SnBi2P2I2 (R3m), at 6 GPa
functional: PBE+D3(BJ)
relative volume variation: -10.84 %

Cd2HgZnTe4 (P3m1), P3m1 order with 30% unlike pairs
functional: PBEsol
enthalpy of formation: -0.30 eV/atom

Ga1 S2 Se2 V1 (#10)
functional: PBE+D3(BJ)
electronic density of states near the Fermi level (within about 0.2 eV): 0.517 states/eV per atom
spin polarization around the Fermi energy: 23.78 %
highest spin magnetic moment among all atomic sites: 0.466 μ_B

Bi1 Co3 In1 S2 (#166)
functional: PBE
remark: doubtful: it includes the strain energy of another functional's geometry
enthalpy of formation: -0.22 eV/atom

AlF3 (Pm-3m), -1% biaxial strain in the (001) plane
functional: PBEsol
volume: 11.7 Å³ per atom
lab value: unstrained AlF3 (R-3c): volume 10.92 Å³/atom (diffraction)

O2 Ti1 (#136), keeping the SnO₂ lattice
functional: PBE
calculated band gap E_g: 1.55 eV
lab value: unstrained O2 Ti1 (rutile, P42/mnm): band gap 3.05 eV (298 K)

C1 Ge1 Si4 (#156)
functional: rSCAN
remark: doubtful
electronic density of states near the Fermi level (within about 0.2 eV): 0.062 states/eV per atom

Mo1 S4 Se2 W2 (#8)
functional: PBE
harmonic mean of the directional hole effective masses: 0.714 m₀

Ag1 Hf2 Sb3 (#115)
functional: PBEsol
volume: 22.1 Å³ per atom

WMo3Se8 (P-6m2), -0.5% uniaxial strain along [1-100]
functional: PET-MAD-S 1.6+D3(BJ) (machine-learned potential)
energy relative to the unstrained structure: 0.248 meV/atom
longitudinal stress in uniaxial tension (+) or compression (−): -0.799 GPa

Bi2 Ca1 O6 Sn1 (#148), ε_biax = -0.75% in the (0001) plane
functional: PBE+D3(BJ)
volume: 15.2 Å³ per atom

Ga4P3As (Amm2)
functional: r²SCAN
lowest zone-center optical phonon frequency (negative if imaginary): 72.79 1/cm
mean high-frequency relative permittivity: 9.817
long-wavelength refractive index n_∞ averaged over polarisation directions: 3.133